DFT results

| Formula | Space group | Case | observed | Functional | Remark | Result |
|---|---|---|---|---|---|---|
| ilmenite CdSnO3 | R-3 | C substituting for O, 1 in 24 | undoped CdSnO3 (ilmenite, R-3): band gap = 3.07 eV | DD-RSH-CAM | - | calculated maximum bandgap in the neighbourhood of the Fermi energy 2.626 eV; calculated highest occupied to lowest unoccupied eigenvalue gap 2.626 eV; total magnetization of the cell 2 Bohr magnetons; largest local spin magnetic moment μ_spin 1.134 Bohr magnetons |
| cubic perovskite barium tin oxide | - | - | band gap = 3.0 eV | r2SCAN0 | - | calculated maximum bandgap in the neighbourhood of the Fermi energy 3.766 eV; calculated highest occupied to lowest unoccupied eigenvalue gap 3.766 eV |
| Li6CuB4O10 | No. 1 | neutral oxygen vacancy (VO) (site 4 of 10), 42-atom cell | - | PBEsol+U | - | calculated maximum bandgap in the neighbourhood of the Fermi energy 1.778 eV; calculated highest occupied to lowest unoccupied eigenvalue gap 0.999 eV |
| HgB4O7 | Pmn21 | - | - | DFT (LDA) | - | calculated maximum bandgap in the neighbourhood of the Fermi energy 3.978 eV; calculated highest occupied to lowest unoccupied eigenvalue gap 1.920 eV |
| MgAs2O6 | No. 162 | - | - | HSEsol | - | calculated maximum bandgap in the neighbourhood of the Fermi energy 5.123 eV; calculated highest occupied to lowest unoccupied eigenvalue gap 5.123 eV |
| BaCF | No. 12 | - | - | GW (G0W0@r2SCAN) | - | calculated maximum bandgap in the neighbourhood of the Fermi energy 5.553 eV; calculated highest occupied to lowest unoccupied eigenvalue gap 5.553 eV |
| disilver trioxide | No. 43 | germanium-on-silver substitution (GeAg), 1 in 12 | - | DFT-HSE06 | - | calculated maximum bandgap in the neighbourhood of the Fermi energy 1.537 eV; calculated highest occupied to lowest unoccupied eigenvalue gap 0.000 eV |
| Si6C5Ge | No. 21 | neutral germanium-on-silicon antisite (GeSi) (3-fold site), 72-atom cell | - | DFT-r2SCAN | - | calculated maximum bandgap in the neighbourhood of the Fermi energy 0.447 eV; calculated highest occupied to lowest unoccupied eigenvalue gap 0.447 eV |
| Bi2Sb2SeTe5 | No. 12 | neutral fluorine interstitial (F_i), 30-atom cell | - | r2SCAN+D3(BJ) | - | calculated maximum bandgap in the neighbourhood of the Fermi energy 0.386 eV; calculated highest occupied to lowest unoccupied eigenvalue gap 0.000 eV |
| In2Ga2SSe3 | No. 1 | - | - | r2SCAN+rVV10 | - | calculated maximum bandgap in the neighbourhood of the Fermi energy 1.024 eV; calculated highest occupied to lowest unoccupied eigenvalue gap 1.024 eV |
| monoclinic aluminium niobate | - | ruthenium-on-niobium substitution (RuNb), 1 in 6 | - | DD-PBE0 | - | calculated maximum bandgap in the neighbourhood of the Fermi energy 3.657 eV; calculated highest occupied to lowest unoccupied eigenvalue gap 3.657 eV; total magnetization of the cell 3 Bohr magnetons; largest local spin magnetic moment μ_spin 1.556 Bohr magnetons |
| gallium aluminum antimonide Ga3AlSb4 | No. 20 | tin-on-antimony substitution (SnSb) (next to 4 Ga), 1 in 16 | - | DFT-HSE06 | - | calculated maximum bandgap in the neighbourhood of the Fermi energy 0.852 eV; calculated highest occupied to lowest unoccupied eigenvalue gap 0.000 eV |
| rubidium lanthanum molybdenum oxide RbLaMo2O8 | No. 126 | calcium-on-rubidium substitution (CaRb), 1 in 4 | - | DFT-HSE06 | - | calculated maximum bandgap in the neighbourhood of the Fermi energy 4.670 eV; calculated highest occupied to lowest unoccupied eigenvalue gap 0.000 eV |
| GaAl2As2Sb | No. 44 | - | - | M11 | - | calculated maximum bandgap in the neighbourhood of the Fermi energy 6.013 eV; calculated highest occupied to lowest unoccupied eigenvalue gap 6.013 eV |
| rubidium copper carbide RbCuC2 | No. 131 | boron-on-carbon substitution (BC), 1 in 16 | - | vdW-DF2 | doubtful | calculated maximum bandgap in the neighbourhood of the Fermi energy 1.335 eV; calculated highest occupied to lowest unoccupied eigenvalue gap 0.000 eV |
| tin titanium oxide Sn2TiO4 | No. 135 | gold-on-tin substitution (AuSn), 1 in 8 | Sn2TiO4 (P42/mbc): optical gap = 1.5 eV (roughly, the onset of the photovoltage, at an unstated temperature, by surface photovoltage spectroscopy, on a powder) | DFT-HSE06 | - | calculated maximum bandgap in the neighbourhood of the Fermi energy 1.586 eV; calculated highest occupied to lowest unoccupied eigenvalue gap 0.000 eV |
| Ga2Al5PAs6 | No. 8 | neutral aluminum vacancy (VAl) (site 4 of 5), 28-atom cell | - | DFT-HSE06 | - | calculated maximum bandgap in the neighbourhood of the Fermi energy 1.081 eV; calculated highest occupied to lowest unoccupied eigenvalue gap 0.000 eV |
| lead hafnate | No. 11 | - | PbHfO3 (perovskite, Pbam): band gap = 3.4 eV (optical measurement) | HISS | - | calculated maximum bandgap in the neighbourhood of the Fermi energy 3.725 eV; calculated highest occupied to lowest unoccupied eigenvalue gap 3.725 eV |
| zinc hafnium oxide Zn2HfO4 | No. 74 | cadmium-on-zinc substitution (CdZn) (4-fold site), 1 in 8 | - | BEEF-vdW | - | calculated maximum bandgap in the neighbourhood of the Fermi energy 2.188 eV; calculated highest occupied to lowest unoccupied eigenvalue gap 2.188 eV |
| magnesium acetylide | No. 136 | beryllium-on-magnesium substitution (BeMg), 12.5% Be | - | DFT-r2SCAN | doubtful: the cell's symmetry or starting geometry may have kept it from a lower structure | calculated maximum bandgap in the neighbourhood of the Fermi energy 2.928 eV; calculated highest occupied to lowest unoccupied eigenvalue gap 2.928 eV |
| In3GaS3Se3 | R3 | neutral S vacancy, 40-atom cell | - | DFT-r2SCAN | - | calculated maximum bandgap in the neighbourhood of the Fermi energy 0.539 eV; calculated highest occupied to lowest unoccupied eigenvalue gap 0.539 eV |
| SnSiO4 | No. 65 | - | - | vdW-DF3-opt2 | - | calculated maximum bandgap in the neighbourhood of the Fermi energy 1.982 eV; calculated highest occupied to lowest unoccupied eigenvalue gap 1.982 eV |
| Al4P3As | Amm2 | neutral P vacancy (site 1 of 4), 32-atom cell | - | DD-PBE0 | doubtful: a hybrid seldom loses a moment, so this one has probably kept a false state from its start | calculated maximum bandgap in the neighbourhood of the Fermi energy 1.244 eV; calculated highest occupied to lowest unoccupied eigenvalue gap 0.000 eV; total magnetization of the cell 0.000 Bohr magnetons; largest local spin magnetic moment μ_spin 0.000 Bohr magnetons |
| In5Ga3Te2Se6 | No. 1 | - | - | B1WC | - | calculated maximum bandgap in the neighbourhood of the Fermi energy 1.227 eV; calculated highest occupied to lowest unoccupied eigenvalue gap 1.227 eV |
| cesium potassium sulfide CsKS | No. 129 | neutral oxygen interstitial (O_i), 24-atom cell | - | PBEsol+D3(BJ) | - | calculated maximum bandgap in the neighbourhood of the Fermi energy 2.143 eV; calculated highest occupied to lowest unoccupied eigenvalue gap 2.143 eV |
| γ-GaSe | R3m | Au substituting for Se (site 2 of 2), 1 in 14 | undoped GaSe (R3m): band gap = 2.0 eV | rVV10 | - | calculated maximum bandgap in the neighbourhood of the Fermi energy 0.347 eV; calculated highest occupied to lowest unoccupied eigenvalue gap 0.000 eV |
| beta-zinc diphosphide | No. 14 | gallium-on-phosphorus substitution (GaP) (site 3 of 4), 1 in 16 | undoped ZnP2 (beta, monoclinic, P21/c): band gap = 1.6 eV (exciton optical spectroscopy) | DFT-HSE06 | - | calculated maximum bandgap in the neighbourhood of the Fermi energy 0.887 eV; calculated highest occupied to lowest unoccupied eigenvalue gap 0.887 eV |
| α-lithia | - | - | band gap = 8.0 eV (single crystal) | r2SCAN+rVV10 | - | calculated maximum bandgap in the neighbourhood of the Fermi energy 5.721 eV; calculated highest occupied to lowest unoccupied eigenvalue gap 5.721 eV |
| lead titanium oxide PbTi3O7 | No. 11 | zirconium-on-titanium substitution (ZrTi) (site 3 of 3), 1 in 12 | - | RS-DDH | - | calculated maximum bandgap in the neighbourhood of the Fermi energy 3.477 eV; calculated highest occupied to lowest unoccupied eigenvalue gap 3.477 eV |
| 2H-BaNiO3 | P63/mmc | Au substituting for Ni, 1 in 6 | - | DFT-PBEsol | - | calculated maximum bandgap in the neighbourhood of the Fermi energy 0.910 eV; calculated highest occupied to lowest unoccupied eigenvalue gap 0.000 eV |
| Cu2HgSiS3Te | Cm | Ge substituting for Si, 1 in 4 | - | HSE12s | - | calculated maximum bandgap in the neighbourhood of the Fermi energy 1.297 eV; calculated highest occupied to lowest unoccupied eigenvalue gap 1.297 eV |
| chalcopyrite copper gallium selenide | - | tellurium-on-gallium substitution (TeGa), 1 in 8 | undoped CuGaSe2 (chalcopyrite, I-42d): band gap = 1.63 eV (298 K) | DFT-r2SCAN | - | calculated maximum bandgap in the neighbourhood of the Fermi energy 0.282 eV; calculated highest occupied to lowest unoccupied eigenvalue gap 0.000 eV |